First-principles data

Formula, Symmetry, System, Method, Remark, Result, experiment
AgNiAsBr, "R3m, rhombohedral", pressurized to 4.5 GPa, PBE, -, a-axis lattice constant 3.458 Å; unit cell dimension c 21.90 Å; density 7.060 g/cm3; mean distance to the closest neighbouring atom 2.475 Å, -
hafnium dioxide, -, sheet, PBEsol, -, hole effective mass (harmonic mean over directions) 1.581 m_0, -
In4P2AsSb, "Cm, monoclinic", -, PBE, -, average volume per atom 30 Å^3/atom, -
Fe2Pt3Pd3, P4mm, +0.8% biaxial strain in the (001) plane, PBEsol, -, a-axis lattice constant 3.871 Å; unit cell dimension c 7.603 Å; density 14.81 g/cm3; mean distance to the closest neighbouring atom 2.706 Å; shortest Pd nearest-neighbour distance 2.701 Å; first-shell Pd bond distance (max.) 2.737 Å, -
Sb5Sn, "R32, rhombohedral", -, LDA, -, theoretical bandgap energy 0.0 eV, -
Pb2CuTeO6, I4/m, -, r2SCAN+rVV10, doubtful, hole effective mass (harmonic mean over directions) 1.029 m_0, -
Ca2AlTaO6, "P4/mmm, tetragonal", -, PBE, -, theoretical bandgap energy 1.8 eV, -
magnesium tin nitride, "P3m1, trigonal", -, B3LYP, -, theoretical Eg (direct) 1.143 eV, "MgSnN2 (alloy, Fm-3m): band gap 2.3 eV"